Calculated properties

K14MnNiO9 (space group P3); PBE+U; magnetization M 0.28 μB per atom
PdNiGeSi (space group Pmn21); TPSS; volume 14.1 Å^3/atom
GeSi₅ (space group C2/m, monoclinic), +2% [010] uniaxial strain, lateral dimensions fixed; PET-OMAD-S (machine-learned potential); strain energy 3.806 meV atom⁻¹; tension-positive uniaxial stress 2.951 GPa
MoSSe₄Te₃W₃ (space group Pm, monoclinic), under +3.38% shear between [100] and [010]; PBE+D3(BJ); mean nearest-neighbour (NN) spacing 2.540 angstrom; smallest first-neighbour distance of selenium 2.519 angstrom; longest center-to-vertex distance in the Se coordination polyhedron 2.561 angstrom
Ba₂BiO₆Ta (space group Fm3̄m, cubic); TPSS; computed lowest direct band-gap energy E_dir 2.638 eV [observed: Ba2BiO6Ta (R-3): band gap = 3.2 eV (film, 40 nm, optical absorption)]
Ag2CdV2O7 (space group P-421m); PBE+U; a-axis lattice constant 8.803 angstrom; c 5.267 angstrom
Y2CoSn8 (space group P4/mmm); DFT (PBE); ρ_calc 7.262 g/cc; mean nearest-neighbour (NN) spacing 3.051 angstrom; a-axis lattice constant 4.654 angstrom; c 12.53 angstrom; average distance from the Sn site to the atoms in its nearest-neighbour shell 3.225 angstrom
beta-N₄Sn₃, relaxed from P63/m; DFT (PBEsol); a-axis lattice constant 8.832 angstrom; c 3.436 angstrom; ρ_calc 5.897 g/cc; mean nearest-neighbour (NN) spacing 2.030 angstrom; minimum Sn–neighbor distance d_min 2.025 angstrom [observed: N4Sn3 (γ, spinel, Fd-3m): density = 7.42 g/cm³]
Mo₆S₈Sn Chevrel phase, -0.8% strain applied along the [0001] axis; DFT (PBEsol); a-axis lattice constant 9.085 angstrom; c 11.24 angstrom; ρ_calc 5.894 g/cc; mean nearest-neighbour (NN) spacing 2.412 angstrom; smallest first-neighbour distance of molybdenum 2.373 angstrom; longest center-to-vertex distance in the Mo coordination polyhedron 2.744 angstrom [observed: unstrained Mo6S8Sn (R-3): a = 9.174, c = 11.367 Å (powder, diffraction)]
BrClLiNa (space group R3m, rhombohedral), (0001) in-plane biaxial strain of +3%; DFT (PBE); strain component in the direction normal to (0001) -1.889 %
Fe₃Ni₂Pd (space group C2/m, monoclinic), (001) in-plane biaxial strain of +2%; DFT (PBEsol); average DOS within approximately ±0.2 eV of the Fermi level 0.852 states/eV per atom; spin polarisation near the Fermi level -60.98 %; highest spin magnetic moment among all atomic sites 2.771 Bohr magnetons; strain energy 8.695 meV atom⁻¹; half-trace of the in-plane stress tensor (compression negative) 5.931 GPa
CoNiSi (space group F4̄3m, cubic); revPBE (remark: doubtful); average DOS within approximately ±0.2 eV of the Fermi level 0.956 states/eV per atom
Cr3TlTe3 (space group P63/m); SevenNet-l3i5 (machine-learned potential); C11 12.36 GPa; C12 24.06 GPa; C13 7.55 GPa; C33 70.13 GPa; C44 1.19 GPa
SnSiGe2 (space group P-4m2), +3.6% uniaxial strain along [001], other dimensions held; DFT (r2SCAN); strain energy 10.70 meV atom⁻¹; tension-positive uniaxial stress 3.991 GPa
Sr3CaCr4O12 (space group Pm); PBE+U; a-axis lattice constant 5.483 angstrom; b-axis lattice constant 7.633 angstrom; c 5.497 angstrom; cell angle beta (conventional cell) 90.30 °
FeNi₇ (space group Cmmm, orthorhombic), +1.2% strain applied along the [001] axis; DFT (PBEsol); volume 10.5 Å^3/atom